Simulation summary

Compound, Symmetry, Case, Theory, Remark, Result, experimental value
Ta, Pm-3n, "(001) surface, 3.3 Å film", revPBE, -, density of states within about 0.2 eV of the Fermi level 1.868 states/eV per atom, -
ordered LiTa0.5Nb0.5O3, #146, "neutral lithium antisite on the niobium site, 40-atom cell, μi = μi(pure element)", SCAN, doubtful: it includes the strain energy of another functional's geometry, formation energy 13.64 eV, -
alpha-ZnP2(001) surface, -, 9.2 Å thin film, DFT (PBE), -, ionization energy 5.00 eV, -
InGaAl2O6, R3, "neutral O vacancy (3-fold site), 40-atom cell", DFT (PBE), -, calculated widest gap near the Fermi level 2.139 eV; calculated gap between filled and empty levels 2.139 eV, -
ordered Sn0.5Ge0.5S0.75Te0.25, #6, -, DFT-LDA, -, bulk modulus 40 GPa, -
CoNiB2, C2/m, "(100) surface, 10.8 Å film", DFT (PBEsol), -, surface energy 2.47 J/m2, -
C2Si(11-20) surface, #156, 8.8 Å thin film, DFT-LDA, doubtful: it includes the strain energy of another functional's geometry, surface energy 2.33 J/m2, -
α-cristobalite SiO2(101) surface, -, 8.0 Å thin film, r²SCAN+D4, -, electron affinity 2.81 eV, "SiO2 (amorphous): electron affinity 0.9 eV (300 K, approximate)"
CdIn4As4S, #160, -, HSE06 hybrid DFT, -, calculated band gap 0.25 eV, -
MgSb2O6, #12, -, DFT (PBEsol), -, formation energy -1.66 eV/atom, "MgSb2O6 (bystromite (tetragonal), P42/mnm): formation enthalpy -1743 kJ/mol (powder, 298.15 K, high-temperature oxide melt solution calorimetry)"
RbLaF4(11-20) surface, #166, 6.2 Å thin film, PET-MAD-S 1.6+D3(BJ) (machine-learned potential), -, surface energy 0.61 J/m2, -
ordered In0.25Al0.75N, #8, -, HSE03, -, calculated smallest direct gap 3.257 eV, -
CaPbF4, #166, -1% biaxial strain in the (0001) plane ({111} of the parent cubic lattice), DFT (PBEsol), -, lattice constant a 3.971 Å; lattice constant c 19.85 Å, -
4Hb-TaSe2, -, "sheet, 2 layers thick", r2SCAN meta-GGA, -, density of states within about 0.2 eV of the Fermi level 0.636 states/eV per atom, -
In3Al3AsP2Bi3, #8, -, r²SCAN+rVV10, -, transverse speed of sound in a polycrystal 2.171 km/s; elastic Debye temperature 235.0 K, -
TiBiFeRuO6, #146, -, revPBE, doubtful: it includes the strain energy of another functional's geometry, energy of mixing from TiBiRu2O6 and TiBiFe2O6 in the R3 structure -10.67 meV/atom, -
HfGeO4, #65, "nitrogen replacing oxygen (next to 1 Ge and 2 Hf), 25% N substitution", DFT (PBE), -, lattice constant a 6.622 Å; lattice constant b 6.689 Å; lattice constant c 3.134 Å; mean distance from the doped site to its 3 nearest neighbours 2.074 Å; change in volume per atom 3.181 %, -
Pd2AgSn2, P3m1, -, DFT (PBEsol), without LO-TO splitting, highest zone-center phonon frequency 204 cm-1, -
ordered Zn0.5Cd0.5O, #123, -, SevenNet-l3i5 (machine-learned potential), doubtful: the cell and its end members may not have kept one structure, energy of mixing from CdO and ZnO in the Fm-3m structure 102.8 meV/atom, -
InBi(110) surface, #216, 14.2 Å thin film, rVV10, doubtful, work function 4.21 eV, -
TaVO5, #11, -, DFT (PBEsol), -, lattice constant a 3.897 Å; lattice constant b 3.718 Å; lattice constant c 12.39 Å; density 5.768 g/cm³; mean distance to the nearest neighbour 1.804 Å; β of the conventional cell 90.06 °, -
InGaO3, #8, -, DFT-LDA, -, volume 11.8 Å³/atom, InGaO3 (P63/mmc): volume 11.42 Å³/atom (diffraction)
LaCoSi(100) surface, #129, 6.1 Å thin film, SevenNet-0 (machine-learned potential), -, surface energy 1.00 J/m2, -
ordered Ga0.75Al0.25Sb0.25P0.25As0.5, #6, -, GFN1-xTB (tight binding), -, bulk modulus 61 GPa, -